We ran r2SCAN+U+rVV10 on α-LiGaO2 in R-3m (NM calculation) and found that its calculated minimum vertical gap between the valence and conduction bands is 5.11 eV. Experiment gives LiGaO2 (Pna21) an optical gap of 5.6 eV (at an unstated temperature, on a sample made by ion exchange). When K13Fe4O17 in P-1 is calculated with r2SCAN+U, the calculated minimum vertical gap between the valence and conduction bands is 0.71 eV. When NaZn4As3 in R-3m is calculated with DFT-HSE06, the calculated minimum vertical gap between the valence and conduction bands is 0.79 eV. We ran r2SCANh on HfONH in Pnma and found that its calculated minimum vertical gap between the valence and conduction bands is 4.36 eV, its calculated fundamental gap including spin–orbit effects is 4.20 eV and its density is 9.31 g/cm^3. When CoF3 in C2/c is calculated with r2SCANh, the calculated minimum vertical gap between the valence and conduction bands is 2.96 eV and the density is 4.03 g/cm^3. As measured, CoF3 (hexagonal, R-3c) has a density of 3.88 g/cm³. When Cs2InSbBr6 in Fm-3m is calculated with HSEsol, the calculated minimum vertical gap between the valence and conduction bands is 0.34 eV, the density is 4.21 g/cm^3 and the formation energy ΔEcp relative to the most competing phases is 96 meV/atom. We ran DFT-HSE06 on CaO2 in P6_3/mmc and found that its calculated minimum vertical gap between the valence and conduction bands is 4.12 eV. When KFeO2 in P2_12_12_1 is calculated with PBE+U, the calculated minimum vertical gap between the valence and conduction bands is 2.92 eV. When RbIn(SeO4)2 in R-3 is calculated with DFT-HSE06, the calculated minimum vertical gap between the valence and conduction bands is 5.24 eV, the density is 3.98 g/cm^3 and the formation energy ΔEcp relative to the most competing phases is -39 meV/atom. When CsCu2Sc3Te6 in C2/m is calculated with DFT-HSE06, the calculated minimum vertical gap between the valence and conduction bands is 1.04 eV. When Ba2LaTaO6 in C2/m is calculated with DFT-HSE06, the calculated minimum vertical gap between the valence and conduction bands is 5.20 eV. When RbPbCl3 in Pnma is calculated with DFT-HSE06, the calculated minimum vertical gap between the valence and conduction bands is 4.96 eV. When V2OBr2 in I4/mmm is calculated with r2SCAN+rVV10, the calculated minimum vertical gap between the valence and conduction bands is 0.94 eV. When löllingite (FeAs2) is calculated with DFT-HSE06, the calculated minimum vertical gap between the valence and conduction bands is 1.66 eV. We ran r2SCANh on ordered Rb0.5K0.5VH3 in P-6m2 and found that its calculated minimum vertical gap between the valence and conduction bands is 3.47 eV and its density is 2.51 g/cm^3. When NaLi2As in P63/mmc is calculated with DFT-HSE06, the calculated minimum vertical gap between the valence and conduction bands is 1.54 eV. We ran DFT-HSE06 on RbCdAs in P-6m2 and found that its calculated minimum vertical gap between the valence and conduction bands is 0.42 eV. When KRhS2 in R-3m is calculated with r2SCANh, the calculated minimum vertical gap between the valence and conduction bands is 2.22 eV, the density is 4.32 g/cm^3 and the formation energy ΔEcp relative to the most competing phases is -79 meV/atom. We ran DFT-r2SCAN on Na3Cr2H9 in R3m and found that its calculated minimum vertical gap between the valence and conduction bands is 2.81 eV. We ran r2SCAN+U on BeNiF5 in P1 and found that its calculated minimum vertical gap between the valence and conduction bands is 1.12 eV. When LiBaBi in P4/nmm is calculated with DFT-HSE06, the calculated minimum vertical gap between the valence and conduction bands is 0.67 eV. When Mn2SiO4 in Fd-3m is calculated with r2SCAN+U, the calculated minimum vertical gap between the valence and conduction bands is 2.56 eV. We ran DFT-HSE06 on PbO in R3m and found that its calculated minimum vertical gap between the valence and conduction bands is 0.76 eV. As measured, PbO (P4/nmm) has a smallest direct gap of 2.84 eV (300 K, optical absorption). We ran r2SCAN+rVV10 on Tl2CuRhBr6 in I4/m (no spin) and found that its calculated minimum vertical gap between the valence and conduction bands is 0.75 eV. When Sr2CdBr6 in R-3m is calculated with HSE06+D3, the calculated minimum vertical gap between the valence and conduction bands is 3.80 eV, the density is 4.36 g/cm^3 and the formation energy ΔEcp relative to the most competing phases is 80 meV/atom. We ran r2SCAN+U on LiCoGe2O6 in C2/c and found that its calculated minimum vertical gap between the valence and conduction bands is 2.68 eV. When Sr3Fe2O5 in Immm is calculated with HSE06+D3, the calculated minimum vertical gap between the valence and conduction bands is 2.27 eV and the density is 5.38 g/cm^3. When HfCuPO in P4/nmm is calculated with DFT-HSE06, the calculated minimum vertical gap between the valence and conduction bands is 0.99 eV, the density is 9.21 g/cm^3 and the formation energy ΔEcp relative to the most competing phases is 107 meV/atom. We ran DFT-HSE06 on Li3RuO4 in P4122 and found that its calculated minimum vertical gap between the valence and conduction bands is 2.88 eV. We ran DFT-HSE06 on RbS in P6_3/mmc and found that its calculated minimum vertical gap between the valence and conduction bands is 2.85 eV. We ran DFT-r2SCAN on Na7Cu2Cl11 in P-1 and found that its calculated minimum vertical gap between the valence and conduction bands is 1.20 eV. When PtIBr in P-1 is calculated with DFT-HSE06, the calculated minimum vertical gap between the valence and conduction bands is 2.11 eV.